First-principles data

## orthorhombic Ti2SnO5 (Pmmn, #59)
HSE06 hybrid DFT results
calculated minimum vertical gap between the valence and conduction bands: 3.35 eV
mass density: 4.52 g/cm^3
energy above the convex hull of competing phases: 127 meV/atom

## BaCdSe2 (Pnma)
HSEsol results
calculated minimum vertical gap between the valence and conduction bands: 2.07 eV
mass density: 5.82 g/cm^3
energy above the convex hull of competing phases: 31 meV/atom

## AgIn5Se8 (P-42m)
HSE06 hybrid DFT results
calculated minimum vertical gap between the valence and conduction bands: 1.25 eV
expt.: band gap 1.1 eV (polycrystal, UV-vis absorption edge)

## trigonal PbZr2O6 (P-31m, #162)
B3LYP results
calculated minimum vertical gap between the valence and conduction bands: 3.31 eV
calculated electronic band gap Eg with SOC included: 2.98 eV
mass density: 6.73 g/cm^3
energy above the convex hull of competing phases: 150 meV/atom